Simulation summary

With r2SCANh, we obtain for Mg2Bi2S4IBr (Cm, no. 8) a calculated band gap of 2.96 eV. Calculations on ZrSeTe (P-3m1, no. 164) with r2SCAN+rVV10 yield a volume of 28.1 Å³ per atom. Calculations on GeSn6C (P3m1) (+1.2% biaxial strain in the (0001) plane) with DFT (LDA) yield a density of states within about 0.2 eV of the Fermi level of 0.309 states/eV per atom. With DFT (r2SCAN), we obtain for SrCaBi2O6 (R3) a static permittivity of 21.0. Calculations on TaTiN2 (Pmma, no. 51) with DFT (r2SCAN) yield a calculated band gap of 0.00 eV. Calculations on AuAg (Pmmn, no. 59) with PET-OMAD-S (machine-learned potential) yield a bulk modulus of 139 GPa. Calculations on ScPdCu (I4mm, no. 107) with DFT (r2SCAN) yield a volume of 15.8 Å³ per atom. Calculations on Ra2ZnTeO6 (Fm-3m) with DFT (PBEsol) yield a shear modulus (Hill average) of 44.66 GPa, a Young's modulus (Hill average) of 119.7 GPa, an elastic constant C11 of 145.2 GPa, an elastic constant C12 of 113.8 GPa and an elastic constant C44 of 86.98 GPa. Calculations on Sc2RuCd2 (I4/mmm, no. 139) with DFT (r2SCAN) (remark: without LO-TO splitting) yield a top optical phonon of 298 cm⁻¹. With HSE06+D3(BJ), we obtain for 2H-tungsten diselenide (P6_3/mmc, no. 194) ([11-20] axis strained by +3%, remaining dimensions unchanged) a calculated band gap of 1.41 eV. Experimentally, unstrained WSe2 (layer-type, P63/mmc) has a band gap of 1.2 eV. With DFT (PBEsol), we obtain for AuGaSe2 (P-4m2) an energy of formation of -0.26 eV per atom. With DFT (PBEsol), we obtain for Na2ThP2 (P-3m1, no. 164) a volume of 24.0 Å³ per atom. Calculations on TaRh2 (Cmcm, no. 63) with PET-OMat-S (machine-learned potential) yield an energy of formation of -0.45 eV per atom. Calculations on BaMgSbF (P4/nmm) with DFT (PBEsol) (remark: without LO-TO splitting) yield a top optical phonon of 285 cm⁻¹. With PET-OMat-S+D3(BJ) (machine-learned potential), we obtain for beta-cristobalite silica (I-42d, no. 122) ([110], [001] shear strain component = +3%) (remark: without LO-TO splitting) a top optical phonon of 1083 cm⁻¹. Experimentally, unstrained SiO2 (rutile (stishovite), P42/mnm) has a highest zone-centre phonon of 967 cm⁻¹ (Raman scattering). Calculations on AtCl3 (Cmc2_1, no. 36) with rev-vdW-DF2 yield a volume of 30.9 Å³ per atom.